Calculated properties

Q: What does r2SCAN+rVV10 with HSE06 band edges give for a cerium atom occupying a terbium lattice site in rubidium terbium scandium telluride (Rb$_2$TbScTe$_4$) (P2/m)?
A: The unpaired electrons outside 4f shells (charge +1) is 0.00 and the unpaired electrons outside 4f shells (charge 0) is 1.

Task: estimate the r2SCAN+rVV10 with HSE06 band edges result for the aluminum interstitial in h-BN (P6$_3$/mmc).
Answer: emission width at 300 K (electron capture at charge +3) 0.65 eV

Task: estimate the r2SCAN result for a (101) slab of barium magnesium germanide (BaMg$_2$Ge$_2$) (I4/mmm) (a half-occupied layer of Ba termination above Mg).
Answer: work function 2.04 eV

Task: estimate the r2SCAN result for B2 YbRh.
Answer: volume 19.0 Å³/atom

Task: estimate the r2SCAN result for a statistically disordered mixed crystal of B$_{0.964}$Ga$_{0.036}$As (F$\bar{4}$3m).
Answer: mixing energy 27.7 meV/atom, interaction parameter 1.584 eV per shared site, density 5.22 g/cm³ and volume above Vegard's law 0.1 %

Q: What does HSE06 give for a lithium–lithium defect pair (Li$_\text{Ga}$–Li$_\text{Ga}$) in monoclinic Ga$_2$O$_3$ (remark: the host may rearrange around Li_Ga–Li_Ga(+2); the host may rearrange around Li_Ga–Li_Ga(+1))?
A: The transition level above valence band (+2/+1) is 0.80 eV and the transition level below conduction band (+2/+1) is 3.38 eV.

Q: What does HSE06 give for a (01$\bar{1}$11) slab of rhombohedral Sb$_2$Se$_3$ (Se (out of SbSe) termination above Sb (out of SbSe) and Se, from the bulk band edges)?
A: The ionization energy is 4.74 eV.
In the lab, Sb2Se3 (orthorhombic, Pbnm setting, Pnma) shows an ionisation energy of 5.13 eV ((100) face, XPS valence band edge and secondary electron cut-off).

Q: What does r2SCAN+rVV10 give for WO$_2$F$_2$ (Pmc2$_1$) (remark: The exfoliation energy lies outside the usual range, so it may be wrong)?
A: The computed layer band gap is 2.85 eV, the computed layer least direct gap is 3.77 eV and the computed layer band gap with spin-orbit coupling is 2.81 eV.

Task: estimate the r2SCAN with HSE06 band edges result for a chromium atom occupying an erbium lattice site in sodium erbium oxide (NaErO$_2$) (C2/c) (site 4e at 0 0.31 0.25, in the growth that favours it most).
Answer: formation energy with Fermi level at valence band top (charge +3) -2.47 eV, formation energy with Fermi level at valence band top (charge +2) -1.92 eV, formation energy with Fermi level at valence band top (charge +1) -0.80 eV, formation energy with Fermi level at valence band top (charge 0) 1.02 eV, formation energy with Fermi level at valence band top (charge -1) 5.55 eV and formation energy with Fermi level at valence band top (charge -2) 11.27 eV

Task: estimate the r2SCAN result for the (20-3) surface of La2AuP2O (C2/m) (ending in P over O).
Answer: outer atoms move out from slab middle (P) -0.17 Å

Q: What does r2SCAN give for calcium ruthenium oxide (Ca$_2$RuO$_4$) (P2$_1$/c)?
A: The net magnetic moment is 0.29 μB/atom.

Task: estimate the r2SCAN+rVV10 with HSE06 band edges result for Se vacancy in YBiSe3 (P21/m) (site 2e at 0.75 0.25 -0.02) (remark: further charges may be stable).
Answer: emission width at 300 K (electron capture at charge +2) 0.36 eV

Q: What does r2SCAN give for an isolated Sn solute atom in AuCu3-type YTl$_3$ (Pm$\bar{3}$m) (remark: it replaces Tl)?
A: The heat of solution at saturation is 0.26 eV and the change of volume is -0.5 Å³ per solute atom.

Q: What does r2SCAN give for the (001) surface of LaP5 (P21/m) (ending in La over P, from the bulk band edges)?
A: The ionization energy is 3.51 eV.

Task: estimate the HSE06 result for a (102) slab of terbium copper sulfide (TbCuS$_2$) (P2$_1$/c) (Cu termination above Tb, from the bulk band edges) (remark: 4f levels left out).
Answer: ionization energy 5.26 eV

Task: estimate the r2SCAN result for a (10$\bar{1}$1) slab of rhombohedral LaCuO$_3$ (a half-occupied layer of LaO termination above O).
Answer: computed gap at face 0.30 eV

Task: estimate the HSE06 result for a scandium–lanthanum defect pair (Sc$_\text{Zr}$–La$_\text{Zr}$) in monoclinic ZrO$_2$ (P2$_1$/c) (remark: the host may rearrange around La_Zr–Sc_Zr(+1); a lower state of La_Zr–Sc_Zr(+1) may be missing; the host may rearrange around La_Zr–Sc_Zr(0)).
Answer: transition level above valence band (+1/0) 0.69 eV and transition level below conduction band (+1/0) 4.51 eV

Q: What does r2SCAN+rVV10 with HSE06 band edges give for a promethium atom occupying a magnesium lattice site in ordered MgBr$_{0.5}$Cl$_{1.5}$ (R$\bar{3}$m) (site 3a at 0 0 0)?
A: The zero phonon line (hole capture at charge 0) is 5.00 eV, the relaxation energy (hole capture at charge 0) is 0.65 eV, the mean phonon energy (hole capture at charge 0) is 32 meV, the classical barrier to nonradiative capture (hole capture at charge 0) is 7.26 eV, the emission peak if radiative (hole capture at charge 0) is 4.35 eV and the emission width at 300 K (hole capture at charge 0) is 0.46 eV.

Task: estimate the HSE06 result for C on As's site in CdInAsS (R3m).
Answer: transition level above valence band (0/-1) 0.04 eV and transition level below conduction band (0/-1) 0.88 eV

Task: estimate the r2SCAN result for the (100) surface plane of scandium tin tantalum oxide (ScSnTaO6) (P4_2nm, no. 102) (terminated by 3 O, with ScSnTa beneath, from the bulk band edges).
Answer: ionization energy 8.08 eV

Task: estimate the HSE06 result for Cl on O's site in brannerite-type CdV2O6 (C2/m) (site 4i at 0.33 0 0.87) (remark: further charges may be stable).
Answer: transition level above valence band (+1/0) 2.15 eV and transition level below conduction band (+1/0) 1.54 eV

Task: estimate the HSE06 result for Sn on C's site next to interstitial H in C (Fd-3m).
Answer: net spin moment (charge +1) 0 μB, net spin moment (charge 0) 1 μB and net spin moment (charge -1) 0 μB

Task: estimate the r2SCAN with HSE06 band edges result for the hydrogen interstitial in copper magnesium gallium sulfide (CuMg$_2$GaS$_4$) (I$\bar{4}$2m).
Answer: unpaired electrons (charge +1) 0.00, unpaired electrons (charge 0) 1 and unpaired electrons (charge -1) 0.00

Q: What does r2SCAN give for the neutral iron vacancy in D03 Fe$_3$Ga (site 8c at 0.25 0.25 0.25, Fe-rich) (remark: Another defect let the crystal relax to a form that is 8 meV per atom lower, so the crystal may be unstable, though in a metal so small a gain may come from the sampling of k-points)?
A: The formation energy is 0.30 eV.